[GGA-PBE] hexagonal C4NbTa3 (P-6m2, No. 187), neutral antisite Ta on the Nb sublattice (Ta_Nb), 32-site supercell: density of states within about 0.4 eV of the Fermi level = 0.394 states/eV per atom
[DFT-LDA] tetragonal niobium disulfide (P42/mnm, No. 136), (100) face, 15.0 Å thick: work function = 5.72 eV
[GGA-PBEsol] tetragonal Fe2Ni3Ru (P4/mmm, No. 123): density of states within about 0.4 eV of the Fermi level = 1.052 states/eV per atom, spin polarisation near the Fermi level = -22.07 %, largest spin moment on one atom = 2.642 μB
[GGA-PBEsol] orthorhombic GeNbScSi (Pmc21, No. 26), (010) face, 15.5 Å thick: work function = 4.15 eV
[GGA-PBEsol] GdFeO3-type O3TiY, (100) face, 11.4 Å thick (remark: doubtful: it includes the strain energy of another functional's geometry): surface energy = 1.38 J/m2
[r²SCAN] In2AlSb3 (P3m1), (11-20) surface, 4.5 Å film: surface energy = 0.41 J/m2
[RPBE] orthorhombic HfNTi (Cmmm, No. 65), (100) face, 10.4 Å thick (remark: doubtful: it includes the strain energy of another functional's geometry): surface energy = 1.88 J/m2
[WC] orthorhombic GeSiTa2 (Pmmm, No. 47): density of states within about 0.4 eV of the Fermi level = 0.448 states/eV per atom
[GGA-PBE] BaTiO3 (Amm2), neutral F interstitial, 30-atom cell: net spin moment of the cell = 1 μB, largest spin moment on one atom = 0.415 μB
[MACE-MPA-0 (machine-learned potential)] Ba2H3NO6 (P-62m): energy of formation = -1.71 eV/atom
[GGA-PBEsol] fluorite-type nickel disilicide, neutral Ni-site vacancy (V_Ni), nickel-rich, 24 atoms/cell: defect formation energy = 2.43 eV
[r²SCAN] B2 HgLi: energy of formation = -0.39 eV/atom; vs measured: formation enthalpy = -0.451 eV/atom (291 K, thermochemical data quoted from Bichowsky and Rossini)
[r²SCAN] BiSScSeTe, 2D sheet (remark: doubtful: it includes the strain energy of another functional's geometry): energy of formation = -1.03 eV/atom
[HSE] orthorhombic hafnium titanate (Pmn21, No. 31), (100) face, 3.9 Å thick: ionization energy = 8.68 eV
[SevenNet-l3i5 (machine-learned potential)] triclinic GeN4O2Si2Ti (P1, No. 1): shear modulus (Hill average) = 55.85 GPa, Young's modulus (Hill average) = 139.8 GPa, highest zone-centre vibration of the computed cell = 951.1 cm⁻¹
[MACE-MPA-0 (machine-learned potential)] monoclinic Li2N2O3S3 (C2, No. 5): volume = 14.1 Å³/atom